crystal & space group & system & theory & remark & computed electronic band gap [eV] & lab value \\
\hline
CoCN$_2$ (cobalt cyanamide) & P6$_3$/mmc & under biaxial strain of -3% in the (0001) plane, other dimensions fixed & HSE06 & - & 0.00 & - \\
LaMnBiO6 & P312 & - & MS0 & not the ground state & 1.82 & - \\
MoNiGa & Imma & - & SOGGA & - & 0.00 & - \\
CsRbK4Te2H2 & I4/mmm & -4.5% uniaxial strain along [110], other dimensions held & M08-SO & - & 4.65 & - \\
KRbLaSbSe$_4$ & P2/m & - & r²SCAN50 & - & 3.69 & - \\
Y$_3$AgAl$_3$Si$_2$ & P$\bar{6}$2m & - & PBEsol & - & 0.00 & - \\
ordered Sn$_{0.5}$Ge$_{0.5}$Se$_2$ & C2/m & biaxial ε$_∥$ = -1.5%, (100) plane & N12-SX & - & 0.71 & - \\
InS (indium(II) sulfide) & Pnnm & biaxial ε$_∥$ = -1.5%, (010) plane & DD-r²SCANH & doubtful: the result may owe much to the strain of another method's geometry & 2.25 & unstrained InS (Pnnm): band gap 1.9 eV (single crystal, 300 K, optical measurements) \\
HfTaSi & P4/nmm & - & HSE06 & - & 0.00 & - \\
CdSiF$_6$ & R$\bar{3}$ & - & DD-r²SCANH+SOC & - & 11.39 & - \\
HgZn$_2$CdTe$_4$ & Pm & - & HSE06 & - & 1.27 & - \\
Sr2CoO2Cl2 & I4/mmm & - & HSE06 & doubtful & 1.87 & - \\
BaCu$_2$Se$_2$ & I4$_1$/amd & - & LC-ωPBE & - & 7.20 & BaCu2Se2 (Pnma): band gap 1.63 eV (diffuse reflectance) \\
Mo$_3$AsP$_2$ & P$\bar{6}$m2 & - & r²SCAN & - & 0.00 & - \\
La2GaAl & R3m & - & HSE06+D3(BJ) & - & 0.00 & - \\
Cu$_7$Ag & Fm$\bar{3}$m & - & HSE06 & - & 0.00 & - \\